Relaxed structures from a DFT study of interstitial Mn in La2O3 (P-3m1)

They can include metastable forms and reference structures, such as a clean host or a free molecule. Learned potentials proposed many of the starting structures, and made any amorphous part.

A periodic cell (La48MnO72, atomic moments summing to 3 μB), relaxed in r2SCAN:
121
Lattice="-11.8058 -6.8161 0 0 -13.6322 0 -7.8705 0 12.2532" pbc="T T T"
O -9.831 -17.026 0.001
O -7.873 -13.633 0.01
O -3.95 -13.636 0.009
O -9.833 -10.236 0.004
O -1.987 -10.222 0.004
O -7.856 -6.808 0
O -3.935 -6.819 0.027
O -1.971 -3.426 0.005
La -11.805 -18.104 1.419
La -9.772 -7.985 1.421
La -2.044 -1.183 1.428
La -9.841 -14.753 1.512
La -5.92 -14.774 1.511
La -7.858 -11.368 1.511
La -3.898 -11.386 1.522
La -11.804 -11.317 1.521
La -5.886 -7.958 1.513
La -1.974 -7.939 1.513
La -7.903 -4.56 1.52
La -3.948 -4.563 1.512
O -11.81 -15.884 2.179
O -7.88 -15.905 2.169
O -1.892 -12.55 2.176
O -9.839 -12.489 2.167
O -5.898 -12.499 2.167
O -7.851 -9.098 2.178
O -3.931 -9.099 2.172
O -11.81 -9 2.169
O -9.898 -5.713 2.17
O -5.911 -5.685 2.171
O -1.962 -5.675 2.169
O -3.964 -2.293 2.176
Mn -11.804 -6.814 3.063
O -11.805 -11.381 3.948
O -3.957 -11.354 3.95
O -11.804 -18.267 3.959
O -13.775 -14.778 3.96
O -9.847 -14.776 3.958
O -5.898 -14.766 3.956
O -7.878 -11.353 3.956
O -5.91 -7.951 3.959
O -13.719 -7.923 3.959
O -9.916 -7.901 3.953
O -7.845 -4.526 3.951
O -3.929 -4.546 3.959
La -11.81 -15.95 4.605
La -7.862 -15.888 4.616
La -13.773 -12.513 4.616
La -9.835 -12.512 4.614
La -5.923 -12.492 4.614
La -7.909 -9.065 4.605
La -3.95 -9.083 4.616
La -5.888 -5.676 4.617
La -3.908 -2.259 4.608
La -13.843 -19.283 4.706
La -11.81 -9.161 4.707
La -9.764 -5.636 4.702
O -13.781 -17.032 6.123
O -9.838 -17.024 6.122
O -11.807 -13.648 6.135
O -7.872 -13.632 6.1
O -13.781 -10.241 6.127
O -9.822 -10.229 6.123
O -5.918 -10.219 6.134
O -7.857 -6.816 6.118
O -3.937 -6.818 6.117
O -5.89 -3.399 6.136
O -3.955 -0.01 6.127
O -11.813 -6.824 6.258
La -15.764 -18.167 7.649
La -13.778 -14.778 7.63
La -9.852 -14.781 7.624
La -15.732 -11.359 7.632
La -7.877 -11.344 7.624
La -5.91 -7.947 7.63
La -5.887 -1.14 7.625
La -11.806 -11.386 7.651
La -13.753 -7.948 7.652
La -9.858 -7.939 7.651
La -11.812 -4.57 7.651
La -7.85 -4.53 7.651
O -15.751 -15.902 8.295
O -11.817 -15.92 8.296
O -13.773 -12.508 8.298
O -9.828 -12.509 8.291
O -5.92 -12.5 8.291
O -15.728 -9.092 8.298
O -11.802 -9.117 8.304
O -7.878 -9.073 8.296
O -13.799 -5.673 8.302
O -9.818 -5.665 8.3
O -5.897 -5.675 8.296
O -7.868 -2.257 8.291
O -15.758 -18.174 10.081
O -17.712 -14.76 10.082
O -13.781 -14.776 10.085
O -9.861 -14.786 10.079
O -15.734 -11.364 10.085
O -11.802 -11.378 10.085
O -7.877 -11.334 10.077
O -17.686 -7.962 10.078
O -13.759 -7.951 10.09
O -9.85 -7.941 10.089
O -11.812 -4.561 10.089
O -7.862 -4.532 10.085
La -17.731 -19.32 10.728
La -15.753 -15.907 10.749
La -11.828 -15.921 10.73
La -17.707 -12.489 10.75
La -9.821 -12.512 10.73
La -15.721 -9.099 10.731
La -7.873 -9.065 10.73
La -7.868 -2.249 10.729
La -13.769 -12.504 10.75
La -11.802 -9.107 10.757
La -13.792 -5.678 10.756
La -9.828 -5.67 10.756
O -7.867 -13.628 12.121
O -13.79 -17.051 12.245
O -13.76 -10.232 12.247
O -7.872 -6.803 12.246

A periodic cell (La48MnO72, charge +2, atomic moments summing to 4.7 μB), relaxed in r2SCAN:
121
Lattice="-11.8058 -6.8161 0 0 -13.6322 0 -7.8705 0 12.2532" pbc="T T T"
O -9.824 -10.24 0.007
O -7.894 -6.846 0.002
O -3.944 -6.833 0.015
O -0.124 -6.726 0.002
O -9.809 -17.183 0.158
La -9.821 -14.787 1.525
La -5.891 -14.769 1.529
La -11.826 -11.358 1.481
La -7.888 -11.387 1.472
La -3.919 -11.396 1.462
La -9.808 -7.999 1.523
La -5.924 -7.942 1.499
La -7.941 -4.556 1.504
La -3.942 -4.512 1.478
La -1.974 -1.15 1.488
La -11.77 -18.248 1.572
La -2.084 -7.867 1.595
O -11.877 -15.894 1.998
O -9.86 -12.525 2.133
O -5.909 -12.498 2.125
O -11.802 -9.068 2.132
O -5.915 -5.674 2.141
O -7.868 -15.887 2.152
O -1.947 -12.54 2.16
O -7.833 -9.113 2.189
O -4 -9.103 2.172
O -9.852 -5.762 2.233
O -2.008 -5.645 2.197
O -3.929 -2.258 2.157
O -9.889 -14.809 3.919
O -11.823 -11.36 3.928
O -7.902 -11.403 3.938
O -3.887 -11.416 3.87
O -7.92 -4.503 3.92
O -3.946 -4.511 3.938
O -11.82 -18.148 3.99
O -13.796 -14.767 3.956
O -5.905 -14.789 3.957
O -13.767 -7.978 3.951
O -9.815 -8.009 3.985
O -5.918 -7.903 4.139
La -5.941 -5.548 4.512
La -13.77 -19.361 4.604
La -11.837 -15.892 4.618
La -7.888 -15.885 4.618
La -13.791 -12.473 4.635
La -9.891 -12.519 4.562
La -5.875 -12.492 4.565
La -7.884 -9.166 4.593
La -3.943 -9.192 4.574
La -11.803 -9.103 4.615
La -3.931 -2.258 4.623
La -9.845 -5.713 4.654
O -5.79 -10.383 5.926
O -15.72 -20.431 6.11
O -11.826 -13.652 6.12
O -7.93 -13.649 6.119
O -13.766 -10.255 6.14
O -9.857 -10.321 6.114
O -11.79 -6.836 6.112
O -7.921 -6.65 6.12
O -5.937 -3.418 6.11
O -13.893 -16.998 6.173
O -9.86 -17.025 6.168
O -15.648 -13.595 6.18
La -5.888 -7.708 7.085
La -7.942 -11.477 7.43
La -15.734 -18.228 7.585
La -13.851 -14.79 7.646
La -9.871 -14.796 7.634
La -15.724 -11.354 7.642
La -11.811 -11.379 7.63
La -13.752 -7.962 7.628
La -11.806 -4.556 7.644
La -7.893 -4.529 7.633
La -5.911 -1.146 7.631
La -9.784 -7.978 7.663
O -7.65 -9.088 7.891
O -11.856 -15.903 8.289
O -13.771 -12.524 8.304
O -9.803 -12.499 8.328
O -5.934 -12.491 8.26
O -15.74 -9.09 8.275
O -11.773 -9.091 8.285
O -13.772 -5.69 8.291
O -9.857 -5.713 8.31
O -5.905 -5.748 8.273
O -7.882 -2.259 8.3
O -16.158 -15.941 8.364
Mn -6.215 -9.744 9.148
O -13.836 -14.804 10.043
O -7.652 -11.018 9.961
O -15.767 -18.161 10.096
O -9.846 -14.762 10.085
O -15.773 -11.396 10.068
O -11.805 -11.381 10.059
O -17.712 -7.969 10.065
O -13.78 -7.953 10.066
O -9.781 -8.012 10.089
O -7.859 -4.552 10.07
O -11.824 -4.539 10.084
O -17.881 -14.959 10.359
La -11.813 -15.893 10.728
La -17.734 -12.565 10.702
La -13.775 -12.502 10.73
La -9.807 -12.475 10.715
La -15.748 -9.118 10.727
La -11.839 -9.111 10.723
La -13.792 -5.682 10.726
La -9.849 -5.676 10.736
La -7.87 -2.283 10.726
La -17.711 -19.357 10.761
La -15.672 -15.905 10.903
La -8.086 -9.016 11.294
O -7.858 -13.513 12.148
O -13.791 -17.003 12.231
O -15.746 -13.662 12.227
O -11.789 -13.619 12.208
O -9.927 -10.313 12.202
O -13.791 -10.224 12.197
O -9.853 -3.42 12.235

A periodic cell (La48MnO72, charge +4, atomic moments summing to 2.9 μB), relaxed in r2SCAN:
121
Lattice="-11.8058 -6.8161 0 0 -13.6322 0 -7.8705 0 12.2532" pbc="T T T"
O -5.981 -17.016 0.023
O -3.945 -13.645 0.041
O -1.964 -10.257 0.046
O -3.929 -6.901 0.004
O -9.833 -17.212 0.089
O -11.813 -13.694 0.113
O -7.869 -13.64 0.065
O -0.12 -13.6 0.067
O -9.789 -10.391 0.064
O -5.976 -10.165 0.103
La -10.071 -8.126 0.922
La -5.81 -7.97 1.331
La -7.825 -4.507 1.339
La -11.811 -11.44 1.526
La -1.948 -8 1.545
La -3.945 -4.567 1.526
La -2.001 -1.151 1.533
La -11.773 -18.274 1.56
La -9.843 -14.801 1.554
La -5.939 -14.779 1.55
La -3.94 -11.37 1.554
La -7.889 -11.332 1.566
O -8.094 -8.624 2.085
O -9.544 -6.158 2.102
O -5.95 -5.734 2.093
O -11.797 -15.995 2.196
O -9.809 -12.532 2.217
O -5.929 -12.496 2.194
O -1.971 -12.503 2.213
O -11.748 -9.095 2.16
O -1.989 -5.715 2.185
O -3.962 -2.295 2.175
O -7.885 -16.032 2.29
O -4.01 -9.059 2.289
Mn -8.21 -7.05 3.111
O -13.751 -8.002 3.949
O -6.576 -7.739 3.864
O -8.001 -5.278 3.868
O -11.749 -18.254 3.968
O -13.767 -14.791 3.984
O -9.844 -14.793 3.97
O -5.928 -14.801 3.978
O -11.811 -11.372 3.95
O -3.934 -11.381 3.965
O -7.862 -11.313 3.979
O -3.924 -4.552 3.959
O -9.464 -7.784 4.172
La -13.804 -19.356 4.627
La -11.817 -15.921 4.618
La -13.758 -12.509 4.614
La -9.858 -12.531 4.628
La -5.876 -12.549 4.625
La -11.764 -9.102 4.583
La -3.927 -2.271 4.614
La -7.888 -15.892 4.684
La -3.893 -9.132 4.677
La -5.815 -5.656 4.736
La -7.828 -9.326 5.105
La -10.011 -5.59 5.082
O -4.065 -6.893 6.032
O -13.839 -17.037 6.076
O -9.815 -17.031 6.074
O -11.783 -13.657 6.128
O -7.875 -13.746 6.113
O -13.712 -10.208 6.127
O -9.875 -10.243 6.088
O -5.817 -10.225 6.089
O -11.804 -6.926 6.079
O -6.039 -3.508 6.059
O -3.95 -0.035 6.066
O -7.797 -6.815 6.5
La -15.749 -18.183 7.625
La -13.769 -14.778 7.641
La -9.885 -14.79 7.638
La -11.819 -11.377 7.64
La -13.741 -8.011 7.603
La -15.708 -11.373 7.69
La -9.802 -7.976 7.726
La -5.904 -7.931 7.743
La -7.824 -4.645 7.72
La -5.939 -1.188 7.657
La -7.89 -11.491 7.762
La -11.884 -4.523 7.752
O -15.716 -15.907 8.302
O -11.842 -15.923 8.313
O -5.892 -12.577 8.304
O -13.788 -12.523 8.272
O -9.857 -12.532 8.32
O -7.856 -9.214 8.259
O -15.773 -9.1 8.27
O -11.766 -9.12 8.315
O -13.795 -5.719 8.261
O -9.919 -5.673 8.259
O -7.906 -2.313 8.31
O -5.819 -5.676 8.4
O -15.745 -18.154 10.041
O -13.729 -8.012 10.036
O -13.773 -14.762 10.091
O -9.896 -14.795 10.085
O -15.694 -11.366 10.104
O -11.834 -11.384 10.114
O -7.872 -11.421 10.117
O -9.782 -7.977 10.108
O -11.829 -4.552 10.124
O -7.889 -4.635 10.128
O -17.733 -14.816 10.167
O -17.785 -8.033 10.255
La -17.653 -19.319 10.713
La -15.712 -15.9 10.718
La -15.685 -9.099 10.693
La -11.762 -9.124 10.718
La -13.815 -5.738 10.704
La -8.023 -2.372 10.654
La -11.845 -15.912 10.798
La -17.666 -12.52 10.823
La -13.77 -12.522 10.782
La -9.874 -12.527 10.798
La -7.867 -9.154 10.806
La -9.875 -5.714 10.791
O -15.643 -6.773 11.993
O -9.856 -3.449 12.247

A periodic cell (La48MnO72, charge -5, atomic moments summing to 1.7 μB), relaxed in r2SCAN:
121
Lattice="-11.8058 -6.8161 0 0 -13.6322 0 -7.8705 0 12.2532" pbc="T T T"
O -3.911 -13.675 0.019
O -1.994 -10.249 0.02
O -0.209 -6.933 0.035
O -11.776 -6.809 0.043
O -7.842 -6.776 0.036
O -4 -6.795 0.016
O -5.856 -3.461 0.035
O -9.778 -17.217 0.141
O -7.782 -13.857 0.099
O -9.933 -10.064 0.119
O -5.831 -10.128 0.053
O -2.126 -3.376 0.158
La -7.874 -11.335 1.378
La -11.755 -18.23 1.519
La -9.785 -14.851 1.463
La -5.928 -14.751 1.471
La -11.839 -11.338 1.454
La -3.942 -11.338 1.463
La -9.832 -7.989 1.503
La -5.896 -7.954 1.522
La -1.94 -7.984 1.489
La -1.999 -1.15 1.499
La -7.859 -4.59 1.563
La -3.952 -4.531 1.583
O -9.848 -12.526 2.022
O -11.766 -15.964 2.128
O -1.97 -12.492 2.144
O -5.913 -12.446 2.08
O -7.845 -15.979 2.208
O -11.852 -9.089 2.153
O -7.842 -9.098 2.16
O -3.935 -9.074 2.175
O -9.807 -5.719 2.248
O -5.879 -5.693 2.238
O -1.995 -5.691 2.183
O -3.963 -2.272 2.228
O -7.891 -11.377 3.849
O -13.69 -14.825 3.86
O -9.812 -14.772 3.866
O -5.932 -14.675 3.857
O -11.756 -11.371 3.856
O -3.931 -11.36 3.887
O -9.842 -8.007 3.912
O -13.763 -7.92 3.93
O -11.795 -18.203 3.954
O -5.901 -7.963 4.007
O -7.848 -4.581 4.056
O -3.903 -4.53 4.157
La -9.814 -12.52 4.524
La -13.786 -19.293 4.584
La -11.747 -15.924 4.59
La -7.834 -15.906 4.646
La -13.69 -12.585 4.581
La -5.915 -12.448 4.562
La -11.808 -9.102 4.58
La -7.87 -9.113 4.636
La -3.895 -9.075 4.625
La -3.992 -2.161 4.601
La -9.819 -5.74 4.674
La -5.912 -5.728 4.75
O -15.398 -13.826 5.946
O -11.715 -13.641 5.992
O -3.932 -13.567 6.013
O -8.078 -6.997 6.034
O -5.897 -3.014 5.971
O -13.791 -17.053 6.07
O -9.922 -16.953 6.084
O -7.907 -13.624 6.076
O -5.925 -10.364 6.062
O -9.784 -10.297 6.082
O -13.481 -10.109 6.103
O -11.781 -6.809 6.093
La -15.523 -11.255 7.196
O -5.803 -5.633 7.209
La -15.756 -18.207 7.614
La -9.845 -14.78 7.629
La -7.837 -11.418 7.63
La -11.69 -11.309 7.608
La -13.645 -7.913 7.604
La -11.81 -4.497 7.618
La -13.859 -14.715 7.653
La -9.739 -7.91 7.68
La -5.868 -1.238 7.66
La -5.907 -7.875 7.879
La -7.778 -4.58 7.882
O -13.562 -12.443 8.209
O -15.563 -8.968 8.198
O -15.755 -15.986 8.288
O -11.807 -15.884 8.278
O -9.804 -12.531 8.327
O -5.886 -12.518 8.292
O -7.885 -9.207 8.319
O -11.749 -9.082 8.317
O -13.764 -5.653 8.265
O -9.914 -5.641 8.291
O -7.919 -2.237 8.312
Mn -16.807 -11.992 8.998
O -15.722 -18.193 10.078
O -13.688 -14.832 10.092
O -9.827 -14.782 10.126
O -11.781 -11.377 10.114
O -7.873 -11.414 10.121
O -9.941 -8.011 10.117
O -17.675 -7.869 10.1
O -13.756 -7.926 10.072
O -11.843 -4.535 10.064
O -17.767 -15.047 10.314
O -8.12 -4.469 10.333
La -13.813 -12.573 10.619
O -15.743 -11.383 10.572
La -15.783 -9.11 10.622
La -15.7 -15.881 10.733
La -7.781 -2.262 10.745
La -17.681 -19.276 10.76
La -11.763 -15.94 10.764
La -9.841 -12.525 10.762
La -11.871 -9.125 10.761
La -7.98 -9.117 10.753
La -9.918 -5.761 10.752
La -13.778 -5.681 10.75
La -17.888 -12.62 10.985

A periodic cell (La48MnO72, charge -4, atomic moments summing to 1.3 μB), relaxed in r2SCAN:
121
Lattice="-11.8058 -6.8161 0 0 -13.6322 0 -7.8705 0 12.2532" pbc="T T T"
O -9.861 -16.994 0.019
O -5.867 -16.991 0.015
O -7.844 -13.682 0.04
O -3.912 -13.664 0.04
O -0.058 -6.805 0.033
O -7.878 -6.59 0.044
O -2.037 -3.412 0.04
O -0.155 -13.576 0.119
O -10.038 -10.199 0.087
O -5.766 -10.22 0.105
O -1.98 -10.232 0.058
O -3.866 -6.678 0.142
La -7.857 -11.368 1.437
La -11.889 -18.172 1.534
La -9.834 -14.757 1.477
La -5.906 -14.762 1.521
La -11.784 -11.339 1.477
La -3.972 -11.332 1.505
La -9.931 -7.938 1.491
La -5.886 -7.92 1.482
La -1.972 -7.913 1.502
La -7.926 -4.54 1.503
La -3.92 -4.527 1.592
La -2.018 -1.115 1.557
O -9.8 -12.502 2.115
O -7.903 -9.057 2.055
O -9.92 -5.671 2.147
O -11.808 -15.889 2.159
O -7.866 -15.894 2.167
O -5.924 -12.507 2.169
O -2.023 -12.494 2.241
O -11.877 -9.064 2.2
O -3.931 -9.032 2.152
O -5.912 -5.635 2.195
O -1.963 -5.646 2.23
O -3.963 -2.279 2.232
O -13.759 -14.783 3.936
O -9.846 -14.757 3.91
O -11.719 -11.37 3.866
O -7.876 -11.326 3.879
O -3.982 -11.31 3.912
O -9.861 -7.952 3.894
O -5.948 -7.976 3.884
O -7.974 -4.575 3.87
O -11.854 -18.161 3.969
O -5.922 -14.757 4.004
O -13.819 -7.943 4.05
O -3.945 -4.571 4.182
La -11.785 -15.891 4.597
La -7.89 -15.936 4.627
La -13.651 -12.494 4.607
La -9.805 -12.495 4.59
La -5.916 -12.476 4.644
La -11.831 -9.114 4.645
La -7.916 -9.083 4.554
La -3.951 -9.061 4.585
La -9.898 -5.694 4.614
La -6.036 -5.691 4.594
La -13.849 -19.291 4.672
La -3.975 -2.229 4.739
O -11.766 -13.655 6.033
O -13.433 -10.405 5.983
O -7.93 -6.871 6.021
O -6.259 -3.587 5.961
O -13.812 -17.06 6.13
O -9.862 -17.016 6.079
O -7.953 -13.554 6.101
O -3.995 -13.33 6.054
O -9.809 -10.191 6.081
O -5.971 -10.237 6.125
O -3.979 -7.105 6.122
O -11.732 -6.78 6.125
La -15.763 -11.583 7.191
O -15.756 -9.16 7.173
La -13.808 -14.871 7.621
La -9.87 -14.733 7.626
La -7.915 -11.364 7.648
La -5.922 -8.047 7.624
La -9.845 -7.923 7.641
La -11.8 -4.567 7.634
La -15.764 -18.205 7.66
La -11.912 -11.331 7.672
La -7.798 -4.492 7.663
La -13.81 -8.017 7.839
La -5.888 -1.178 7.832
O -13.775 -12.681 8.21
O -5.954 -5.86 8.214
O -11.799 -15.921 8.278
O -9.865 -12.488 8.296
O -5.943 -12.451 8.349
O -7.92 -9.094 8.329
O -11.757 -9.05 8.318
O -13.778 -5.655 8.322
O -9.839 -5.673 8.288
O -7.942 -2.209 8.296
O -15.77 -15.928 8.352
Mn -15.759 -10.032 8.962
O -15.755 -18.103 10.118
O -17.743 -14.765 10.123
O -13.77 -14.781 10.092
O -9.856 -14.765 10.088
O -11.757 -11.401 10.115
O -7.922 -11.316 10.115
O -9.873 -7.941 10.133
O -7.971 -4.56 10.105
O -11.797 -4.503 10.065
O -17.863 -7.74 10.285
O -13.648 -7.747 10.298
O -15.762 -11.358 10.386
La -17.752 -12.409 10.635
La -13.784 -12.435 10.64
La -11.874 -9.136 10.747
La -7.85 -2.292 10.734
La -17.724 -19.182 10.791
La -11.803 -15.881 10.76
La -15.753 -15.831 10.771
La -9.832 -12.521 10.765
La -7.909 -9.052 10.767
La -9.893 -5.679 10.766
La -13.786 -5.55 10.79
La -15.762 -8.904 11.024

A periodic cell (La24MnO36, charge +3, atomic moments summing to 3.8 μB), relaxed in r2SCAN:
61
Lattice="7.8705 0 -6.1266 -3.9353 6.8161 -6.1266 3.9353 6.8161 6.1266" pbc="T T T"
O 1.97 5.7 -8.317
O 5.872 5.662 -8.334
O 3.919 9.142 -8.311
La 3.901 4.584 -7.601
La 5.833 7.919 -7.639
La 1.996 7.966 -7.625
O -0.049 6.808 -6.182
O 3.941 6.812 -6.18
O 5.895 3.442 -6.138
O 1.933 3.471 -6.142
O 5.803 10.09 -6.122
O 7.856 6.845 -6.013
La 3.953 2.314 -4.604
La 7.897 2.379 -4.582
La -1.867 5.717 -4.585
La 1.955 5.686 -4.608
La 5.882 5.696 -4.593
La 3.905 9.1 -4.611
La 5.832 12.52 -4.554
La 0.017 9.234 -4.523
La 7.873 8.884 -4.401
O 7.882 11.316 -4.26
O 5.979 1.145 -4.036
O 3.928 4.577 -3.958
O -1.987 7.973 -4.001
O 1.92 7.962 -3.975
O -0.006 4.545 -3.934
O 7.897 4.591 -3.945
O 5.854 7.929 -3.875
O 3.933 11.386 -3.929
O 4.026 2.316 -2.203
O 10.022 5.659 -2.165
O 3.915 9.126 -2.204
O 1.848 12.534 -2.225
O 0.046 2.276 -2.089
O 1.95 5.666 -2.134
O 5.953 5.689 -2.105
O -0.03 9.095 -2.119
O 7.839 9.112 -2.091
La -0.026 4.541 -1.525
La 3.97 4.582 -1.522
La 7.946 4.588 -1.543
La 2.01 7.936 -1.54
La 5.815 7.987 -1.463
La 3.915 11.374 -1.503
La 2.119 1.253 -1.446
La 9.8 8.071 -1.36
La -0.011 10.878 -0.733
O 3.913 6.901 -0.053
O 7.965 6.772 0.023
O 2.068 10.101 0.006
O 2.077 3.458 0.081
O 5.847 3.463 0.11
La 1.901 5.713 1.343
La 6.028 5.708 1.356
La 3.954 9.081 1.551
O 5.941 7.958 2.18
O 3.957 4.866 2.254
O 2.02 7.894 2.327
Mn 3.96 6.07 3.699
O 3.979 6.653 5.574

A periodic cell (La24MnO36, charge +3, atomic moments summing to 3.8 μB), relaxed in r2SCAN:
61
Lattice="7.8705 0 -6.1266 -3.9353 6.8161 -6.1266 3.9353 6.8161 6.1266" pbc="T T T"
Mn 3.934 6.827 -9.194
O 2.438 5.863 -8.382
O 5.417 5.874 -8.328
O 3.897 8.96 -8.018
La 5.977 8.071 -7.356
La 3.903 4.366 -7.29
La 1.884 8.013 -7.312
O 7.78 6.782 -6.196
O 5.903 3.418 -6.128
O 0.001 6.817 -6.128
O 5.896 10.222 -6.129
O 3.89 6.787 -5.812
La 7.904 2.46 -4.975
La -1.887 5.624 -4.94
La 5.829 12.377 -4.898
La 3.907 9.033 -4.566
La 4.087 2.131 -4.523
La 1.992 5.679 -4.518
La 5.857 5.71 -4.536
La -0.085 9.104 -4.532
La 7.886 9.167 -4.545
O 7.907 11.481 -4.252
O 3.925 4.421 -3.965
O 7.87 4.526 -3.967
O 3.989 11.362 -3.966
O 6.386 0.951 -3.944
O -0.091 4.629 -3.918
O -2.434 7.782 -3.884
O 1.894 7.962 -3.911
O 5.945 7.981 -3.937
O 4.026 2.19 -2.212
O 0.008 2.4 -2.158
O 9.8 5.649 -2.19
O -0.054 9.09 -2.16
O 3.949 9.071 -2.185
O 7.875 9.111 -2.162
O 2.043 12.492 -2.221
O 1.926 5.653 -2.105
O 5.889 5.655 -2.121
La 1.945 1.141 -1.611
La 7.857 4.46 -1.585
La -0.151 4.693 -1.608
La 9.885 7.921 -1.59
La 4.018 11.344 -1.594
La 0.033 11.419 -1.561
La 3.911 4.501 -1.485
La 5.894 7.931 -1.485
La 1.976 7.974 -1.48
O 2.144 10.268 -0.085
O 5.815 10.305 -0.075
O 3.938 6.818 0
O 2.06 3.333 0.07
O 5.734 3.366 0.076
O 7.962 6.853 0.069
La 1.982 5.701 1.483
La 5.896 5.663 1.476
La 3.961 9.133 1.484
O 1.986 7.976 2.122
O 5.945 7.986 2.103
O 3.926 4.558 2.182
O 3.985 6.85 5.808

A periodic cell (La24MnO36, charge +1, atomic moments summing to 3.8 μB), relaxed in r2SCAN with forces of up to 0.18 eV/Å left:
61
Lattice="7.8705 0 -6.1266 -3.9353 6.8161 -6.1266 3.9353 6.8161 6.1266" pbc="T T T"
O 5.909 5.435 -8.299
O 1.932 5.695 -8.284
O 3.945 9.078 -8.278
La 5.869 7.851 -7.674
La 1.948 7.968 -7.614
La 3.808 4.601 -7.517
O 3.94 6.791 -6.166
O 2.011 3.397 -6.118
O -3.901 6.803 -6.126
O -0.013 6.838 -6.101
O 7.853 6.806 -6.129
O 1.978 10.218 -6.136
O 5.873 10.181 -6.087
O 5.916 3.404 -5.912
La 7.741 9.07 -4.762
La -1.964 5.665 -4.675
La 3.98 2.304 -4.556
La 7.872 2.296 -4.565
La 5.91 5.629 -4.577
La 1.932 5.7 -4.56
La -0.027 9.077 -4.602
La 3.926 9.094 -4.606
La 5.919 12.462 -4.562
O 5.919 1.108 -3.952
O 0.019 4.501 -3.958
O 5.906 7.937 -3.95
O 7.866 11.302 -3.962
O 3.926 11.352 -3.955
O 3.912 4.573 -3.92
O 7.931 4.573 -3.937
O -1.974 7.895 -3.919
O 1.96 7.977 -3.944
Mn 9.848 9.985 -2.926
O 9.854 5.704 -2.158
O 7.983 9.156 -2.153
O 1.952 12.542 -2.197
O 3.937 2.293 -2.14
O -0.102 2.351 -2.145
O 2.007 5.734 -2.133
O 5.924 5.673 -2.147
O -0.042 9.061 -2.144
O 3.984 9.089 -2.144
La 1.924 1.18 -1.515
La 7.883 4.526 -1.493
La 3.965 4.554 -1.479
La 1.989 8.015 -1.516
La 5.992 7.955 -1.548
La 0.03 11.35 -1.545
La 3.882 11.383 -1.53
La 0.146 4.602 -1.382
La 9.852 7.842 -1.244
O 1.963 10.299 -0.169
O 1.964 3.402 -0.014
O 7.855 6.803 -0.002
O 3.977 6.852 0.068
La 4.083 9.066 1.371
La 5.907 5.694 1.505
La 1.999 5.793 1.587
O 1.975 8.165 2.129
O 3.921 4.547 2.15
O 5.923 7.973 2.193

A periodic cell (La24MnO36, charge +1, atomic moments summing to 3.8 μB), relaxed in r2SCAN with forces of up to 0.17 eV/Å left:
61
Lattice="7.8705 0 -6.1266 -3.9353 6.8161 -6.1266 3.9353 6.8161 6.1266" pbc="T T T"
O 2.031 5.631 -8.294
O 5.93 5.714 -8.296
O 3.824 9.175 -8.286
La 4.005 4.486 -7.658
La 5.884 8.014 -7.69
La 1.998 7.8 -7.513
O 5.942 3.378 -6.279
O 0.059 6.798 -6.158
O 5.937 10.239 -6.167
O -3.887 6.808 -6.108
O 3.969 6.812 -6.138
O 7.872 6.84 -6.112
O 2.018 10.208 -5.98
La 3.873 2.167 -4.762
La 5.95 5.795 -4.781
La 7.927 2.249 -4.715
La 2.058 5.604 -4.576
La -1.926 5.682 -4.629
La 0.06 9.075 -4.602
La 3.93 9.116 -4.613
La 7.897 9.085 -4.642
La 5.974 12.531 -4.579
O 5.902 1.189 -3.969
O 4.099 4.441 -4.003
O 0.037 4.529 -3.985
O 7.807 4.533 -3.96
O 2.005 7.895 -3.96
O 5.912 7.951 -3.972
O 7.927 11.347 -3.963
O 4.001 11.381 -3.954
O -1.95 7.965 -3.95
Mn 5.848 3.463 -2.983
O 0.068 2.251 -2.193
O 4.091 2.298 -2.181
O 5.959 5.545 -2.173
O 1.994 5.659 -2.186
O 9.894 5.688 -2.183
O 7.874 9.043 -2.185
O 0.025 9.091 -2.175
O 3.955 9.074 -2.183
O 2.017 12.49 -2.169
La 5.9 7.869 -1.565
La 2.064 1.149 -1.54
La 0.006 4.523 -1.549
La 1.986 7.947 -1.513
La 9.895 7.979 -1.544
La 3.971 11.33 -1.5
La 0.061 11.365 -1.507
La 8.022 4.619 -1.385
La 3.887 4.573 -1.349
O 1.978 3.39 -0.013
O 3.971 6.83 -0.034
O 7.892 6.794 -0.012
O 1.995 10.213 -0.025
O 5.938 10.174 0.028
La 5.929 5.634 1.525
La 1.942 5.661 1.532
La 3.963 9.063 1.487
O 1.988 7.943 2.149
O 3.937 4.54 2.154
O 5.938 7.923 2.178

A periodic cell (La24MnO36, charge -2, atomic moments summing to 1.5 μB), relaxed in r2SCAN with forces of up to 0.12 eV/Å left:
61
Lattice="7.8705 0 -6.1266 -3.9353 6.8161 -6.1266 3.9353 6.8161 6.1266" pbc="T T T"
O 5.943 5.548 -8.328
O 1.946 5.712 -8.157
O 3.972 9.116 -8.01
La 5.929 7.771 -7.627
La 3.925 4.543 -7.546
La 1.933 7.96 -7.499
O 4.212 6.604 -6.22
O -0.278 6.728 -6.159
O 7.827 0.069 -6.086
O 5.93 3.301 -6.114
O 7.75 6.642 -6.145
O 6.061 10.512 -6.046
O 2.013 8.066 -5.089
La 4.168 9.244 -5.102
La 3.948 2.267 -4.572
La -1.923 5.632 -4.597
La 5.888 5.765 -4.606
La 7.924 9.222 -4.586
La 7.864 2.267 -4.54
La -0.078 9.031 -4.489
La 5.941 12.556 -4.55
La 2.026 5.758 -4.427
O 0.082 4.489 -3.965
O 5.983 8.102 -4.045
O 3.964 4.514 -3.918
O 7.867 4.526 -3.911
O -2.033 7.902 -3.85
O 4.024 11.389 -3.93
O 5.912 1.184 -3.845
O 7.85 11.42 -3.836
Mn 2.687 8.536 -3.326
O -0.011 2.211 -2.227
O 9.878 5.721 -2.232
O 5.957 5.817 -2.241
O 7.899 9.088 -2.193
O 1.943 12.5 -2.186
O 3.941 2.287 -2.058
O 1.96 5.493 -1.965
O -0.095 9.09 -2.008
O 3.797 9.111 -1.929
La 5.865 8.031 -1.571
La 1.967 1.124 -1.454
La -0.026 4.443 -1.473
La 4.055 4.596 -1.473
La 7.868 4.677 -1.523
La 9.84 7.953 -1.511
La 0.007 11.349 -1.483
La 3.886 11.414 -1.477
La 1.823 7.759 -1.153
O 5.976 3.841 -0.134
O 7.949 6.869 -0.014
O 5.973 10.103 -0.008
O 4.035 6.707 0.094
O 1.871 10.372 0.111
O 1.879 3.257 0.161
La 1.989 5.607 1.52
La 5.915 5.644 1.528
La 4.006 9.059 1.492
O 1.978 7.932 2.048
O 3.913 4.477 2.191
O 5.946 7.953 2.204
